compound & symmetry & case & method & remark & result & experiment \\
\hline
CSi$_7$ & Cm & - & PBEsol & - & formation energy from the elements 0.20 eV/atom & - \\
TaW2S3Se3 & - & sheet & PBEsol & - & WF 5.45 eV & - \\
CdFeO$_2$ & Pmmm & - & rSCAN & doubtful: the cells may be in different spin or electronic states, so their differences needn't come from the stated change & DOS within ~0.4 eV of E$_F$ 0.206 states/eV per atom; maximum local spin moment 3.553 μ_B & - \\
NiAl$_2$B$_6$ & C2/m & - & MACE-MPA-0 (machine-learned potential) & - & bulk modulus B$_0$ 224 GPa & - \\
Ti$_4$C$_3$N & R$\bar{3}$m & - & PBE & - & V/N 10.0 Å3/atom & - \\
KMgAs & P4/nmm & (100) biaxial strain, ε = -1.5% & PW91 & - & calculated band gap 1.20 eV & - \\
Al$_3$GaN$_2$As$_2$ & Fmm2 & - & PBE & without LO-TO splitting & maximum zone-center phonon frequency (no LO-TO splitting) 538 cm^-1 & - \\
GaAl2N3 & P-3m1 & +3.6% biaxial strain in the (10-10) plane, other dimensions held & LDA & - & calculated band gap 1.91 eV & GaAl2N3 (alloy, P63mc): band gap = 4.87 eV (film, optical transmittance and reflectance) \\